ordered Si0.5Ge0.5 [Pmma, No. 51] / PET-OMAD-S (machine-learned potential) / mean atomic volume 21.2 Å³/atom
Be4Mg2P3N [Cm, No. 8] / PET-OMAD-S (machine-learned potential) / mean atomic volume 12.6 Å³/atom
zinc-blende GaN [F-43m] / GFN1-xTB (tight binding) / mean atomic volume 12.9 Å³/atom [measured: GaN (P63mc): volume 11.52 Å³/atom (diffraction)]
Al3NiRu2 [Cmmm, No. 65] / DFT-PBEsol / mean atomic volume 12.8 Å³/atom
MgAs2O6 [C2/m, No. 12] / DFT (LDA) / mean atomic volume 11.9 Å³/atom
GaAl5N6 [P31m, No. 157] / DFT-PBE / mean atomic volume 10.8 Å³/atom
SnCuO2 [P4mm, No. 99] / rev-vdW-DF2 / mean atomic volume 15.5 Å³/atom
Ga8PtAg [C222, No. 21] / DFT-r2SCAN (remark: doubtful) / mean atomic volume 18.6 Å³/atom
WGeSi [I4mm, No. 107] / PET-MAD-S 1.6 (machine-learned potential) / mean atomic volume 14.2 Å³/atom
Ga6In6S6TeSe5 [P31m, No. 157] / PBE+D3(BJ) / mean atomic volume 25.7 Å³/atom
ordered Sn0.25Si0.25Ge0.5 [P3m1, No. 156] / PET-OMat-S (machine-learned potential) / mean atomic volume 25.8 Å³/atom
Ge2ScGaTe5 [P3m1, No. 156] / DFT (LDA) / mean atomic volume 26.5 Å³/atom
In5P3As2 [Imm2] / PET-OMat-S (machine-learned potential) / mean atomic volume 27.7 Å³/atom
ScGa3In2N6 [Pm, No. 6] / DFT-PBE / mean atomic volume 13.7 Å³/atom
ceria (CeO2) [Fm-3m] / SevenNet-l3i5 (machine-learned potential) / mean atomic volume 13.6 Å³/atom [measured: volume 13.20 Å³/atom (diffraction)]
W2CSi [P-6m2] / PET-MAD-S 1.6 (machine-learned potential) / mean atomic volume 12.5 Å³/atom
ordered Sr0.5Ca0.5 [P4/mmm, No. 123] / DFT-PBE / mean atomic volume 48.3 Å³/atom
NaKTe [F-43m, No. 216] / PBE+D3 / mean atomic volume 39.5 Å³/atom [measured: NaKTe (Pnma): volume 33.78 Å³/atom (diffraction)]
Al5GaAs6 [Pmm2, No. 25] / r2SCAN+D3(BJ) / mean atomic volume 22.6 Å³/atom
VS2 [R-3m] / PBE+D3(BJ) / mean atomic volume 16.5 Å³/atom
AlScLu2O6 [R3, No. 146] / MACE-MPA-0 (machine-learned potential) / mean atomic volume 11.9 Å³/atom
Sn2TiS6 [C2/m, No. 12] / PBE+D3(BJ) / mean atomic volume 21.2 Å³/atom
GaCa3SrLiAs4 [Cm, No. 8] / PET-OMat-S (machine-learned potential) / mean atomic volume 25.4 Å³/atom
3C-AlN / SevenNet-0 (machine-learned potential) / mean atomic volume 10.6 Å³/atom [measured: AlN (P63mc): volume 10.43 Å³/atom (diffraction)]
ilmenite-type LiAsO3 [R-3] / CHGNet 0.3.0 (machine-learned potential) / mean atomic volume 10.1 Å³/atom [measured: volume 9.48 Å³/atom (diffraction)]
Ni7Co2Mn3 [P2/m, No. 10] / MACE-MPA-0 (machine-learned potential) / mean atomic volume 11.4 Å³/atom
NbTa2N3 [R32, No. 155] / r2SCAN+D3(BJ)-ATM+SOC / mean atomic volume 10.7 Å³/atom
WTaC2 [P-6m2, No. 187] / DFT (LDA) / mean atomic volume 10.7 Å³/atom
Fe5CuPd2N2 [I4/mmm] / SevenNet-l3i5 (machine-learned potential) / mean atomic volume 11.6 Å³/atom
CoC2N2S2 [C2/m, No. 12] / rev-vdW-DF2 / mean atomic volume 14.7 Å³/atom [measured: volume 16.55 Å³/atom (2 K, diffraction)]
ordered Ge0.8Sn0.2 [Imm2, No. 44] / GFN1-xTB (tight binding) / mean atomic volume 25.7 Å³/atom
ordered In0.75Ga0.25P0.5As0.5 [Pm, No. 6] / DFT-r2SCAN / mean atomic volume 25.6 Å³/atom